DFT results

r2SCAN run on AcPtP (space group I41md) finished: net magnetization = 0.00 μB/atom
RPBE run on Os/Ru(0001) at +2% strain, 275 °C, 10000 Pa finished: minimum energy change for swapping with a second-layer atom = -0.18 eV, Ea(O + H) = 1.68 eV, activation energy for OH + H = 0.82 eV
r2SCAN run on PdRuGd₂ (space group P4/mmm) finished: ΔHf = -0.58 eV per atom
PBE run on La (space group P6/mmm), (202̄1) face finished: specific surface energy = 0.76 J/m²
r2SCAN run on Si: silicon with 1 C and 3 O added, and 1 Si removed, structure f692e9 finished: energy referenced to the starting point = -0.64 eV
HSE06 defect energies in mass action run on zinc-doped GaSe with a dopant concentration of 10^18.7 cm⁻³, annealed at 600 °C after growth at 900 °C, an anion share of 1 and a hydrogen partial pressure of 10^0 bar (remark: in holes, at the solubility limit) finished: log10 doping limit (cm⁻³) = 16.15
Our DFT code (r²SCAN) run on 2% tensile-strained NiO/MgO/Pd(100) heterostructure finished: work function = 4.08 eV, ordering energy E_order = 113 meV, overlayer stress = -3.71 N/m, ideal work of adhesion = 0.986 J/m²
r2SCAN run on Zn₃Rb₂S₄ (space group Ibam) finished: crystal density = 3.81 g cm⁻³, energy relative to competing phases = -25 meV atom⁻¹, cohesive energy Ec = 3.13 eV per atom
HSE06 run on WUO₆ (space group Fm3̄m) finished: calculated minimum vertical gap between the valence and conduction bands = 3.36 eV
r2SCAN run on GaRb₃Te₃ (space group C2/m) finished: net magnetization = 0.00 μB/atom
r²SCAN+rVV10 run on AcCuO₂ (space group Pnma) finished: V/N = 17.9 Å^3/atom
r2SCAN run on OsTa₂ (space group I4/mmm), (1 1 2) face finished: E_vac − EF = 3.63 eV
r2SCAN run on YHf2W3Re3 (space group P-3m1) finished: ΔHf = -0.23 eV per atom
r2SCAN run on C40 VSi₂ (space group P6₂22) (remark: the magnetic order is undecided) finished: largest atom-resolved magnetic moment = 0.18 μB, saturation magnetisation μ_0M_s = 0.06 T, modulus of the electron spin polarization P(EF) = 16 %, ferromagnetic stabilization energy relative to the lowest competing magnetic order = 1 meV per magnetic atom
G₀W₀@r²SCAN run on PdS₆Cl₂ (space group Cmce) finished: calculated fundamental band gap from G₀W₀ = 1.99 eV
r²SCAN+rVV10 run on orthorhombic FeSe₂ finished: ΔHf = -0.34 eV per atom [expt.: formation enthalpy -109 kJ/mol (give or take 0.052, at 298 K)]
r²SCAN+rVV10 run on YO (space group Fm3̄m) finished: V/N = 13.7 Å^3/atom
r2SCAN run on PtRhTh (space group I4/mmm) finished: crystal density = 14.33 g cm⁻³, cohesive energy Ec = 6.83 eV per atom, DOS at the Fermi level = 0.547 per eV per atom
PBE run on Zr6Au2O (space group I4/mmm) finished: surface energy γ of the lowest-energy face in its most stable termination = 1.30 J/m²
r2SCAN run on NaCaVO4 (space group Cmcm) finished: self-trapped hole (STH) binding energy = 0.71 eV, hole polaron level above the VBM = 1.81 eV
r2SCAN run on Ni₄ThCa (space group P6/mmm), H interstitial (Hᵢ) finished: binding energy Eb of one inserted H atom = 0.16 eV, volume change on inserting one H atom = -1.1 Å3, change in total magnetic moment of the cell on adding one H atom = 0.00 μB
PBE run on IrBa₂ (space group P4₂/mnm) finished: largest atom-resolved magnetic moment = 0.04 μB, saturation magnetisation μ_0M_s = 0.05 T, modulus of the electron spin polarization P(EF) = 21 %, ferromagnetic stabilization energy relative to the lowest competing magnetic order = 9 meV per magnetic atom
a learned potential, on a structure that the potential relaxed and DFT didn't run on IrBa₂I₂ (space group R3̄m) finished: volume of the MLFF-optimized structure without DFT optimization = 42.52 Å^3/atom, E_f (MLIP energy and geometry, not DFT-relaxed) = -0.827 eV per atom, energy relative to competing phases from a machine-learning potential, on a geometry optimized with the potential but not with DFT = 530 meV atom⁻¹
PBE run on Ir₂Si (space group Fm3̄m), (1 1 0) face finished: E_vac − EF = 5.03 eV
r2SCAN run on UNa₂As₂ (space group P3̄m1) (remark: the magnetic order is undecided) finished: net magnetization = 0.00 μB/atom
HSE06 run on 4H-SnS₂ finished: calculated minimum vertical gap between the valence and conduction bands = 2.39 eV [expt.: SnS2 (CdI2 type (C6), P-3m1): smallest direct gap 2.88 eV (direct transition, optical absorption)]
r²SCAN+rVV10 run on Th₄LiSb₂Te₃ (space group P6₃/mmc), (0001) face finished: E_vac − EF = 3.16 eV
VASP (PBEsol with hybrid band edges) run on SnS, doped with 10^18.35 cm⁻³ Na, grown at 250 °C with anion share 1 and 10^−2 bar of hydrogen, annealed at 250 °C (remark: hydrogen from H2 or its compound with the anion, whichever gives it the lower chemical potential; an upper limit) finished: log10 of the compensating charge concentration in cm⁻³ = 12
r2SCAN run on RbGdO2 (space group R-3m) finished: crystal density = 6.44 g cm⁻³, energy relative to competing phases = -113 meV atom⁻¹, cohesive energy Ec = 5.48 eV per atom
Our DFT code (PBEsol) run on Al2O3: α-Al2O3 with 1 Hf and 1 Mg added, and 3 Al removed, in charge state −1, structure 9ce8c7 finished: energy referenced to the starting point = -0.49 eV
PBEsol run on AlNi₂Mg₂ (space group I4/mmm) finished: ΔHf = -0.34 eV per atom
HSE06, with the vacuum from r²SCAN+rVV10 run on UV2O8 (space group C2/m), (001) surface finished: E_vac − E_VBM (HSE06) = 9.43 eV, EA (HSE06, most stable surface) = 6.04 eV